DFT results

Crystal; Symmetry; Case; Functional; Heat of formation [eV atom⁻¹]; measured
Cl4 Na1 Tl3; Pm-3m, cubic; -; r2SCAN+rVV10; -1.36; -
LiCuB2Se4; Pc; -; hybrid DFT (HSE06); -0.43; -
DyRh2Si2; I4/mmm; -; DFT (PBE); -1.12; -
Zr2Pt2Pb; P42/mnm; no spin; DFT (r2SCAN); -0.94; -
B1 Ni4 Tm1; P6/mmm, hexagonal; -; DFT (PBE); -0.51; -
In1 Li1 S2; P-4m2, tetragonal; -; DFT (r2SCAN); -1.13; -
ZrBeB; P63/mmc; -; DFT (r2SCAN); -0.63; -
Bi1 O2 Tl1; C2/c, monoclinic; -; HSE06+D3; -0.90; -
CuNb3Se6; P6322; -; r2SCAN+rVV10; -0.86; -
Be3 Cu1 Na2 P3; P63/mmc, hexagonal; -; r2SCAN+rVV10; -0.39; -
Cs2 F6 K1 Y1; Fm-3m, cubic; -; DFT (PBE); -3.34; -
LiNiPO4; Cmcm; -; DFT (r2SCAN); -2.17; -
SrFeGe2O6; C2/c; -; r2SCAN+U; -2.20; -
B1 C3 La3; P4/mmm, tetragonal; -; DFT (r2SCAN); -0.33; -
Mg(NO3)2; Pa-3; -; r2SCAN+rVV10; -0.99; formation enthalpy = -791 kJ/mol (298 K)
Co6Ga5Ge3; R3m; -; DFT (r2SCAN); -0.13; -
H2 O3 Sn1; P1, triclinic; -; r2SCAN+rVV10; -1.42; -
Th3NbIn2Sn3; Cmcm; -; DFT (r2SCAN); -0.46; -
Lu2Fe15Al2; R-3m; -; DFT (PBE); -0.10; -
As1 Na3 Se3; P213, cubic; -; r2SCAN+rVV10; -0.95; -
Au1 Cl3 Cs1; C2/m, monoclinic; -; r2SCAN+rVV10; -1.27; -
Li1 Mn1 O4 V1; Cmcm, orthorhombic; -; r2SCAN+rVV10; -2.47; -
zinc blende MnS; -; -; r2SCAN+rVV10; -1.10; formation enthalpy = -47.6 kcal/mol (β, sphalerite, 298 K)
Ce1 Ni1 Sn1; Pnma, orthorhombic; -; DFT (r2SCAN); -0.63; -
NiIrBe2; Fm-3m; -; DFT (r2SCAN); -0.59; -
zinc blende GaSb; F-43m, cubic; -; HSEsol; -0.23; formation enthalpy = -41.9 kJ/mol
Fe2OCl4; C2/m; -; r2SCAN+U; -1.14; -
Cr1 Mn1 Mo1 O6; P42nm, tetragonal; -; DFT (r2SCAN); -2.17; -
Fe1 Pd3 S6 Tl2; P-3m1, trigonal; -; DFT (r2SCAN); -0.47; -
Cd1 In2 Te4; R-3m, rhombohedral; -; r2SCAN+rVV10; -0.41; -
Fe2 Mg1 P2; Pbcm, orthorhombic; -; DFT (PBEsol); -0.52; -
Cu1 Li1 S1; P-42m, tetragonal; -; DFT (r2SCAN); -0.83; -